Ag10Si4O13 (P-1): calculated and measured properties

Volume: calculated: r²SCAN+D4 13.38 Å³/atom; DFT (r2SCAN) 13.61 Å³/atom | lab: 13.58 Å³/atom (diffraction)